| compound | space group | case | theory | remark | result | measured |
|---|---|---|---|---|---|---|
| monoclinic Br3 Na4 Sb3 | Cm, monoclinic | - | GGA-PBEsol | - | mean distance from the Na site to its first shell of neighbours 3.413 Å | - |
| Hg | P6/mmm | - | PBE+D3 | - | volume 28 Å³/atom | Hg (P21/c): volume 45.13 Å³/atom (diffraction) |
| monoclinic ordered InSb0.5As0.5 | Cm, monoclinic | Cm ordering | MS2 | - | volume 31 Å³/atom | - |
| cubic Co1 Pt1 | Pm-3m, cubic | - | DFT-LDA | - | volume 13 Å³/atom | Co1 Pt1 (P4/mmm): volume 13.34 Å³/atom (diffraction) |
| BaSrZr2O6 | Pmm2 | - | GGA-PBEsol | - | density 5.789 g/cm³; lattice constant a 4.160 Å; lattice constant b 8.314 Å; lattice constant c 4.174 Å; mean distance from the Zr site to its 6 nearest neighbours 2.084 Å | - |
| rhombohedral ordered InP0.5Sb0.5 | R3m, rhombohedral | +1% biaxial strain parallel to (0001) | GGA-PBE | - | strain normal to the (0001) plane -0.545 % | - |
| Hf1 Se2 Te2 Ti1 | - | 2D slab | GGA-PBEsol | doubtful | work function 4.9 eV | - |
| monoclinic N8 Sc7 Y1 | P2/m, monoclinic | -1.5% biaxial strain parallel to (001) | GGA-PBEsol | - | lattice constant a 5.453 Å; lattice constant b 3.147 Å; lattice constant c 10.66 Å; density 4.750 g/cm³; mean distance to the nearest neighbour 2.219 Å; shortest distance from Y to its first shell of neighbours 2.304 Å | - |
| trigonal Hf1 S6 Sn1 Zr1 | P3m1, trigonal | - | PBE+D3(BJ) | - | electron effective mass 0.54 m_e | - |
| trigonal ordered In0.75Ga0.25N | P3m1, trigonal | +2% biaxial strain parallel to (0001) | GGA-PBE | - | energy relative to the unstrained cell 8.748 meV/atom; mean in-plane stress, positive in tension 4.668 GPa | - |
| monoclinic H2 K1 Na1 Te2 | Pm, monoclinic | - | GGA-PBEsol | doubtful: it includes the strain energy of another functional's geometry | formation energy -0.4 eV/atom | - |
| CuNbO3 | Cc | - | r²SCAN | doubtful | electron effective mass 1.49 m_e | - |
| trigonal ordered Ge0.25Si0.75O2 | P3, trigonal | +1.2% biaxial strain parallel to (0001) | GGA-PBEsol | - | lattice constant a 5.144 Å; lattice constant c 8.728 Å; density 2.365 g/cm³; mean distance to the nearest neighbour 1.626 Å; shortest distance from Ge to its first shell of neighbours 1.719 Å; longest distance from Ge to its first shell of neighbours 1.738 Å | - |
| rhombohedral ordered Zr0.5Ti0.5N | R-3m, rhombohedral | uniaxial strain ∥ [11-20]: -1.2% | PET-OMAD-S (machine-learned potential) | - | energy relative to the unstrained cell 1.369 meV/atom; uniaxial stress, positive in tension -3.527 GPa | - |
| tetragonal Ge1 Hf1 O4 | P-4m2, tetragonal | under 8 GPa pressure | GGA-PBE | - | volume 10 Å³/atom | Ge1 Hf1 O4 (I41/a) at ambient pressure: volume 10.34 Å³/atom (diffraction) |
| TiTaNb2Ru4 | Amm2 | - | GGA-PBE | - | calculated band gap 0.0 eV | - |
| Fe6PtNi | P4/mmm | -0.5% uniaxial strain along [100] | SevenNet-0 (machine-learned potential) | - | energy relative to the unstrained cell 0.124 meV/atom; uniaxial stress, positive in tension -0.634 GPa | - |
| CdZn3O4 | Amm2 | - | GW (G0W0 from PBE) | - | calculated band gap 1.1 eV | CdZn3O4 (alloy, P63mc): band gap 2.46 eV (film, near-band-edge luminescence) |
| Ge | - | - | GGA-PBEsol | - | bulk modulus 68 GPa | bulk modulus 77.2 GPa (isothermal) |
| NaLiBi2O6 | R3 | - | MACE-MPA-0 (machine-learned potential) | - | bulk modulus 87 GPa | - |
| Ba2PbSnO6 | P4/mmm | - | SCAN | doubtful | density of states within about 0.2 eV of the Fermi level 0.031 states/eV per atom | - |
| HfMoN2 | P-6m2 | at 5 GPa | GGA-PBEsol | - | volume 11 Å³/atom | - |
| tetragonal Al2 Nb1 | I4/mmm, tetragonal | under 9 GPa pressure | GGA-PBEsol | - | volume 15 Å³/atom | - |
| altaite (PbTe) | - | - | GGA-PBEsol | - | density 8.319 g/cm³; mean distance to the nearest neighbour 3.221 Å; lattice constant a 6.442 Å; mean distance from the Pb site to its 6 nearest neighbours 3.221 Å | density 8.16 g/cm³ (300 K), a = 6.45 Å (286 K) |